DFT results

Task: estimate the Boltzmann equation in r2SCAN result for MnPdCr4S8 (space group F-43m) (temperature: 300) (remark: without scattering by electrons or spins; metallic, and in good metals electrons carry most of the heat; the lattice part leaves out scattering by electrons, so may be too high).
Answer: average κL (r2SCAN, 300 K) 3.34 W m-1 K-1, r2SCAN BTE phonon thermal conductivity κph in the direction of poorest heat conduction at 300 K 3.34 W m-1 K-1 and ratio of maximum to minimum directional lattice thermal conductivity at 300 K from the Boltzmann transport equation with the r2SCAN functional 1.00

Q: What does Boltzmann equation in r2SCAN give for CuCd2BS4 (space group I-4) (temperature: 300)?
A: The average κL (r2SCAN, 300 K) is 3.9 W m-1 K-1, the r2SCAN BTE phonon thermal conductivity κph in the direction of poorest heat conduction at 300 K is 2.99 W m-1 K-1, the ratio of maximum to minimum directional lattice thermal conductivity at 300 K from the Boltzmann transport equation with the r2SCAN functional is 1.45, the mean relative phonon linewidth at 300 K (BTE, r2SCAN) is 2.20 % and the wave-like tunneling fraction of the lattice thermal conductivity at 300 K from the Boltzmann transport equation with r2SCAN is 3.00 %.

Task: estimate the Boltzmann equation in r2SCAN result for ZnAl2GeN4 (space group Pmn2_1) (temperature: 300).
Answer: average κL (r2SCAN, 300 K) 72.85 W m-1 K-1, r2SCAN BTE phonon thermal conductivity κph in the direction of poorest heat conduction at 300 K 65.64 W m-1 K-1, ratio of maximum to minimum directional lattice thermal conductivity at 300 K from the Boltzmann transport equation with the r2SCAN functional 1.17, mean relative phonon linewidth at 300 K (BTE, r2SCAN) 0.43 % and wave-like tunneling fraction of the lattice thermal conductivity at 300 K from the Boltzmann transport equation with r2SCAN 0.21 %

Task: estimate the Boltzmann equation in r2SCAN result for InAlSeS2 (space group Cc) (temperature: 300).
Answer: average κL (r2SCAN, 300 K) 3.32 W m-1 K-1, r2SCAN BTE phonon thermal conductivity κph in the direction of poorest heat conduction at 300 K 2.43 W m-1 K-1, ratio of maximum to minimum directional lattice thermal conductivity at 300 K from the Boltzmann transport equation with the r2SCAN functional 1.80, mean relative phonon linewidth at 300 K (BTE, r2SCAN) 1.80 % and wave-like tunneling fraction of the lattice thermal conductivity at 300 K from the Boltzmann transport equation with r2SCAN 2.70 %

Task: estimate the Boltzmann equation in r2SCAN result for kesterite Cu2ZnSiTe4 (temperature: 300).
Answer: average κL (r2SCAN, 300 K) 7.79 W m-1 K-1, r2SCAN BTE phonon thermal conductivity κph in the direction of poorest heat conduction at 300 K 7.69 W m-1 K-1, ratio of maximum to minimum directional lattice thermal conductivity at 300 K from the Boltzmann transport equation with the r2SCAN functional 1.02, mean relative phonon linewidth at 300 K (BTE, r2SCAN) 1.13 % and wave-like tunneling fraction of the lattice thermal conductivity at 300 K from the Boltzmann transport equation with r2SCAN 1.04 %

Task: estimate the Boltzmann equation in r2SCAN result for pseudobrookite Sc2TiO5 (temperature: 300).
Answer: average κL (r2SCAN, 300 K) 9.22 W m-1 K-1, r2SCAN BTE phonon thermal conductivity κph in the direction of poorest heat conduction at 300 K 8.25 W m-1 K-1, ratio of maximum to minimum directional lattice thermal conductivity at 300 K from the Boltzmann transport equation with the r2SCAN functional 1.18, mean relative phonon linewidth at 300 K (BTE, r2SCAN) 2.55 % and wave-like tunneling fraction of the lattice thermal conductivity at 300 K from the Boltzmann transport equation with r2SCAN 7.56 %

Task: estimate the Boltzmann equation in r2SCAN result for BiTiNbO6 (space group Pna2_1) (temperature: 300).
Answer: average κL (r2SCAN, 300 K) 1.85 W m-1 K-1, r2SCAN BTE phonon thermal conductivity κph in the direction of poorest heat conduction at 300 K 1.40 W m-1 K-1, ratio of maximum to minimum directional lattice thermal conductivity at 300 K from the Boltzmann transport equation with the r2SCAN functional 1.89, mean relative phonon linewidth at 300 K (BTE, r2SCAN) 5.85 % and wave-like tunneling fraction of the lattice thermal conductivity at 300 K from the Boltzmann transport equation with r2SCAN 53.51 %

Task: estimate the Boltzmann equation in r2SCAN result for AgZn2InTe4 (space group I-4) (temperature: 300).
Answer: average κL (r2SCAN, 300 K) 3.8 W m-1 K-1, r2SCAN BTE phonon thermal conductivity κph in the direction of poorest heat conduction at 300 K 3.62 W m-1 K-1, ratio of maximum to minimum directional lattice thermal conductivity at 300 K from the Boltzmann transport equation with the r2SCAN functional 1.07, mean relative phonon linewidth at 300 K (BTE, r2SCAN) 1.63 % and wave-like tunneling fraction of the lattice thermal conductivity at 300 K from the Boltzmann transport equation with r2SCAN 2.28 %

Task: estimate the Boltzmann equation in r2SCAN result for MgZn2S3 (space group Cc) (temperature: 300).
Answer: average κL (r2SCAN, 300 K) 14.3 W m-1 K-1, r2SCAN BTE phonon thermal conductivity κph in the direction of poorest heat conduction at 300 K 13.17 W m-1 K-1, ratio of maximum to minimum directional lattice thermal conductivity at 300 K from the Boltzmann transport equation with the r2SCAN functional 1.19 and mean relative phonon linewidth at 300 K (BTE, r2SCAN) 1.37 %

Q: What does Boltzmann equation in r2SCAN give for CaIn2O4 (space group Pnma) (temperature: 300)?
A: The average κL (r2SCAN, 300 K) is 3.46 W m-1 K-1, the r2SCAN BTE phonon thermal conductivity κph in the direction of poorest heat conduction at 300 K is 2.27 W m-1 K-1, the ratio of maximum to minimum directional lattice thermal conductivity at 300 K from the Boltzmann transport equation with the r2SCAN functional is 2.50, the mean relative phonon linewidth at 300 K (BTE, r2SCAN) is 3.36 % and the wave-like tunneling fraction of the lattice thermal conductivity at 300 K from the Boltzmann transport equation with r2SCAN is 14.20 %.

Q: What does Boltzmann equation in r2SCAN give for Sc2GeS (space group I41/amd) (temperature: 300) (remark: without scattering by electrons; metallic, and in good metals electrons carry most of the heat; the lattice part leaves out scattering by electrons, so may be too high)?
A: The average κL (r2SCAN, 300 K) is 20.29 W m-1 K-1, the r2SCAN BTE phonon thermal conductivity κph in the direction of poorest heat conduction at 300 K is 16.71 W m-1 K-1 and the ratio of maximum to minimum directional lattice thermal conductivity at 300 K from the Boltzmann transport equation with the r2SCAN functional is 1.32.

Q: What does Boltzmann equation in r2SCAN give for CdTe (space group R3m) (temperature: 300)?
A: The average κL (r2SCAN, 300 K) is 4.27 W m-1 K-1, the r2SCAN BTE phonon thermal conductivity κph in the direction of poorest heat conduction at 300 K is 4.17 W m-1 K-1, the ratio of maximum to minimum directional lattice thermal conductivity at 300 K from the Boltzmann transport equation with the r2SCAN functional is 1.08, the mean relative phonon linewidth at 300 K (BTE, r2SCAN) is 2.66 % and the wave-like tunneling fraction of the lattice thermal conductivity at 300 K from the Boltzmann transport equation with r2SCAN is 3.04 %.
Experiment gives CdTe (F-43m) a thermal conductivity of 7.5 W/(m K) (300 K).

Task: estimate the Boltzmann equation in r2SCAN result for Cd5Se4S (space group R3m) (temperature: 300).
Answer: average κL (r2SCAN, 300 K) 6.6 W m-1 K-1, r2SCAN BTE phonon thermal conductivity κph in the direction of poorest heat conduction at 300 K 6.52 W m-1 K-1, ratio of maximum to minimum directional lattice thermal conductivity at 300 K from the Boltzmann transport equation with the r2SCAN functional 1.05, mean relative phonon linewidth at 300 K (BTE, r2SCAN) 2.50 % and wave-like tunneling fraction of the lattice thermal conductivity at 300 K from the Boltzmann transport equation with r2SCAN 2.00 %

Q: What does Boltzmann equation in r2SCAN give for ScAlCO (space group R-3m) (temperature: 300)?
A: The average κL (r2SCAN, 300 K) is 17.5 W m-1 K-1, the r2SCAN BTE phonon thermal conductivity κph in the direction of poorest heat conduction at 300 K is 16.21 W m-1 K-1, the ratio of maximum to minimum directional lattice thermal conductivity at 300 K from the Boltzmann transport equation with the r2SCAN functional is 1.12, the mean relative phonon linewidth at 300 K (BTE, r2SCAN) is 1.66 % and the wave-like tunneling fraction of the lattice thermal conductivity at 300 K from the Boltzmann transport equation with r2SCAN is 1.71 %.

Task: estimate the Boltzmann equation in r2SCAN result for Sc2UO6 (space group P321) (temperature: 300).
Answer: average κL (r2SCAN, 300 K) 3.66 W m-1 K-1, r2SCAN BTE phonon thermal conductivity κph in the direction of poorest heat conduction at 300 K 3.57 W m-1 K-1, ratio of maximum to minimum directional lattice thermal conductivity at 300 K from the Boltzmann transport equation with the r2SCAN functional 1.08, mean relative phonon linewidth at 300 K (BTE, r2SCAN) 2.31 % and wave-like tunneling fraction of the lattice thermal conductivity at 300 K from the Boltzmann transport equation with r2SCAN 16.42 %

Task: estimate the Boltzmann equation in r2SCAN result for chalcopyrite CuInS2 (space group I-42d) (temperature: 300).
Answer: average κL (r2SCAN, 300 K) 9.1 W m-1 K-1, r2SCAN BTE phonon thermal conductivity κph in the direction of poorest heat conduction at 300 K 8.86 W m-1 K-1, ratio of maximum to minimum directional lattice thermal conductivity at 300 K from the Boltzmann transport equation with the r2SCAN functional 1.08, average frequency-normalised phonon broadening at 300 K at the r2SCAN level 1.8 % and wave-like tunneling fraction of the lattice thermal conductivity at 300 K from the Boltzmann transport equation with r2SCAN 1.49 %
In experiments on it, the thermal conductivity is 0.037 W/(cm K) (chalcopyrite).

Task: estimate the Boltzmann equation in r2SCAN result for Lu2WO6 (space group P2_12_12_1) (temperature: 300).
Answer: average κL (r2SCAN, 300 K) 3.09 W m-1 K-1, r2SCAN BTE phonon thermal conductivity κph in the direction of poorest heat conduction at 300 K 3.01 W m-1 K-1, ratio of maximum to minimum directional lattice thermal conductivity at 300 K from the Boltzmann transport equation with the r2SCAN functional 1.04, average frequency-normalised phonon broadening at 300 K at the r2SCAN level 2.5 % and wave-like tunneling fraction of the lattice thermal conductivity at 300 K from the Boltzmann transport equation with r2SCAN 13.27 %

Task: estimate the Boltzmann equation in r2SCAN result for BaMg2O3 (space group Cmc21) (temperature: 300).
Answer: average κL (r2SCAN, 300 K) 5.56 W m-1 K-1, r2SCAN BTE phonon thermal conductivity κph in the direction of poorest heat conduction at 300 K 5.16 W m-1 K-1, ratio of maximum to minimum directional lattice thermal conductivity at 300 K from the Boltzmann transport equation with the r2SCAN functional 1.23, mean relative phonon linewidth at 300 K (BTE, r2SCAN) 2.03 % and wave-like tunneling fraction of the lattice thermal conductivity at 300 K from the Boltzmann transport equation with r2SCAN 8.12 %

Q: What does Boltzmann equation in r2SCAN give for ZnIn2O4 (space group P4_122) (temperature: 300)?
A: The average κL (r2SCAN, 300 K) is 9.76 W m-1 K-1, the r2SCAN BTE phonon thermal conductivity κph in the direction of poorest heat conduction at 300 K is 9.41 W m-1 K-1, the ratio of maximum to minimum directional lattice thermal conductivity at 300 K from the Boltzmann transport equation with the r2SCAN functional is 1.11, the mean relative phonon linewidth at 300 K (BTE, r2SCAN) is 2.35 % and the wave-like tunneling fraction of the lattice thermal conductivity at 300 K from the Boltzmann transport equation with r2SCAN is 5.04 %.

Q: What does Boltzmann equation in r2SCAN give for Ga2AlAsSe3 (space group P1) (temperature: 300)?
A: The average κL (r2SCAN, 300 K) is 9.7 W m-1 K-1, the r2SCAN BTE phonon thermal conductivity κph in the direction of poorest heat conduction at 300 K is 9.10 W m-1 K-1, the ratio of maximum to minimum directional lattice thermal conductivity at 300 K from the Boltzmann transport equation with the r2SCAN functional is 1.17, the mean relative phonon linewidth at 300 K (BTE, r2SCAN) is 0.74 % and the wave-like tunneling fraction of the lattice thermal conductivity at 300 K from the Boltzmann transport equation with r2SCAN is 0.45 %.

Q: What does Boltzmann equation in r2SCAN give for BeAl2SiN4 (space group Pc) (temperature: 300)?
A: The average κL (r2SCAN, 300 K) is 116.3 W m-1 K-1, the r2SCAN BTE phonon thermal conductivity κph in the direction of poorest heat conduction at 300 K is 103.69 W m-1 K-1, the ratio of maximum to minimum directional lattice thermal conductivity at 300 K from the Boltzmann transport equation with the r2SCAN functional is 1.21, the mean relative phonon linewidth at 300 K (BTE, r2SCAN) is 0.22 % and the wave-like tunneling fraction of the lattice thermal conductivity at 300 K from the Boltzmann transport equation with r2SCAN is 0.18 %.

Q: What does Boltzmann equation in r2SCAN give for PtAlO4 (space group Cmmm) (temperature: 300) (remark: without scattering by electrons; metallic, and in good metals electrons carry most of the heat; the lattice part leaves out scattering by electrons, so may be too high)?
A: The average κL (r2SCAN, 300 K) is 63.9 W m-1 K-1, the r2SCAN BTE phonon thermal conductivity κph in the direction of poorest heat conduction at 300 K is 27.55 W m-1 K-1 and the ratio of maximum to minimum directional lattice thermal conductivity at 300 K from the Boltzmann transport equation with the r2SCAN functional is 3.92.

Q: What does Boltzmann equation in r2SCAN give for ZnMnCr4S8 (space group F-43m) (temperature: 300) (remark: without scattering by spins)?
A: The average κL (r2SCAN, 300 K) is 17.31 W m-1 K-1, the r2SCAN BTE phonon thermal conductivity κph in the direction of poorest heat conduction at 300 K is 17.31 W m-1 K-1 and the ratio of maximum to minimum directional lattice thermal conductivity at 300 K from the Boltzmann transport equation with the r2SCAN functional is 1.00.

Q: What does Boltzmann equation in r2SCAN give for Fe2Al4O9 (space group P-3c1) (temperature: 300) (remark: without scattering by spins)?
A: The average κL (r2SCAN, 300 K) is 13.73 W m-1 K-1, the r2SCAN BTE phonon thermal conductivity κph in the direction of poorest heat conduction at 300 K is 13.15 W m-1 K-1 and the ratio of maximum to minimum directional lattice thermal conductivity at 300 K from the Boltzmann transport equation with the r2SCAN functional is 1.13.

Task: estimate the Boltzmann equation in r2SCAN result for Mg4TeSe2S (space group I-42m) (temperature: 300).
Answer: average κL (r2SCAN, 300 K) 11.1 W m-1 K-1, r2SCAN BTE phonon thermal conductivity κph in the direction of poorest heat conduction at 300 K 10.73 W m-1 K-1, ratio of maximum to minimum directional lattice thermal conductivity at 300 K from the Boltzmann transport equation with the r2SCAN functional 1.05, mean relative phonon linewidth at 300 K (BTE, r2SCAN) 0.82 % and wave-like tunneling fraction of the lattice thermal conductivity at 300 K from the Boltzmann transport equation with r2SCAN 0.76 %

Q: What does Boltzmann equation in r2SCAN give for Mg3ZnS4 (space group Pmn21) (temperature: 300)?
A: The average κL (r2SCAN, 300 K) is 13.9 W m-1 K-1, the r2SCAN BTE phonon thermal conductivity κph in the direction of poorest heat conduction at 300 K is 12.83 W m-1 K-1, the ratio of maximum to minimum directional lattice thermal conductivity at 300 K from the Boltzmann transport equation with the r2SCAN functional is 1.13, the mean relative phonon linewidth at 300 K (BTE, r2SCAN) is 0.80 % and the wave-like tunneling fraction of the lattice thermal conductivity at 300 K from the Boltzmann transport equation with r2SCAN is 1.40 %.

Q: What does Boltzmann equation in r2SCAN give for AgMg2GaTe4 (space group I-4) (temperature: 300)?
A: The average κL (r2SCAN, 300 K) is 2.87 W m-1 K-1, the r2SCAN BTE phonon thermal conductivity κph in the direction of poorest heat conduction at 300 K is 2.49 W m-1 K-1, the ratio of maximum to minimum directional lattice thermal conductivity at 300 K from the Boltzmann transport equation with the r2SCAN functional is 1.23, the mean relative phonon linewidth at 300 K (BTE, r2SCAN) is 1.58 % and the wave-like tunneling fraction of the lattice thermal conductivity at 300 K from the Boltzmann transport equation with r2SCAN is 2.44 %.

Task: estimate the Boltzmann equation in r2SCAN result for Cu4TiTe4 (space group P-43m) (temperature: 300).
Answer: average κL (r2SCAN, 300 K) 5.1 W m-1 K-1, r2SCAN BTE phonon thermal conductivity κph in the direction of poorest heat conduction at 300 K 5.05 W m-1 K-1, ratio of maximum to minimum directional lattice thermal conductivity at 300 K from the Boltzmann transport equation with the r2SCAN functional 1.00, mean relative phonon linewidth at 300 K (BTE, r2SCAN) 1.70 % and wave-like tunneling fraction of the lattice thermal conductivity at 300 K from the Boltzmann transport equation with r2SCAN 1.92 %

Q: What does Boltzmann equation in r2SCAN give for Ga2GeO5 (space group P-1) (temperature: 300)?
A: The average κL (r2SCAN, 300 K) is 9.72 W m-1 K-1, the r2SCAN BTE phonon thermal conductivity κph in the direction of poorest heat conduction at 300 K is 8.14 W m-1 K-1, the ratio of maximum to minimum directional lattice thermal conductivity at 300 K from the Boltzmann transport equation with the r2SCAN functional is 1.41, the mean relative phonon linewidth at 300 K (BTE, r2SCAN) is 1.68 % and the wave-like tunneling fraction of the lattice thermal conductivity at 300 K from the Boltzmann transport equation with r2SCAN is 6.32 %.

Q: What does Boltzmann equation in r2SCAN give for Mg2CdZnS4 (space group Pmn2_1) (temperature: 300)?
A: The average κL (r2SCAN, 300 K) is 8.16 W m-1 K-1, the r2SCAN BTE phonon thermal conductivity κph in the direction of poorest heat conduction at 300 K is 6.55 W m-1 K-1, the ratio of maximum to minimum directional lattice thermal conductivity at 300 K from the Boltzmann transport equation with the r2SCAN functional is 1.49, the mean relative phonon linewidth at 300 K (BTE, r2SCAN) is 1.21 % and the wave-like tunneling fraction of the lattice thermal conductivity at 300 K from the Boltzmann transport equation with r2SCAN is 1.75 %.

Q: What does Boltzmann equation in r2SCAN give for Y2CTe (space group R-3m) (temperature: 300) (remark: without scattering by electrons; metallic, and in good metals electrons carry most of the heat; the lattice part leaves out scattering by electrons, so may be too high)?
A: The average κL (r2SCAN, 300 K) is 6.05 W m-1 K-1, the r2SCAN BTE phonon thermal conductivity κph in the direction of poorest heat conduction at 300 K is 5.39 W m-1 K-1 and the ratio of maximum to minimum directional lattice thermal conductivity at 300 K from the Boltzmann transport equation with the r2SCAN functional is 1.37.

Q: What does Boltzmann equation in r2SCAN give for SrSeO4 (space group I4_1/a) (temperature: 300)?
A: The average κL (r2SCAN, 300 K) is 3.52 W m-1 K-1, the r2SCAN BTE phonon thermal conductivity κph in the direction of poorest heat conduction at 300 K is 2.80 W m-1 K-1, the ratio of maximum to minimum directional lattice thermal conductivity at 300 K from the Boltzmann transport equation with the r2SCAN functional is 1.39, the mean relative phonon linewidth at 300 K (BTE, r2SCAN) is 1.80 % and the wave-like tunneling fraction of the lattice thermal conductivity at 300 K from the Boltzmann transport equation with r2SCAN is 7.59 %.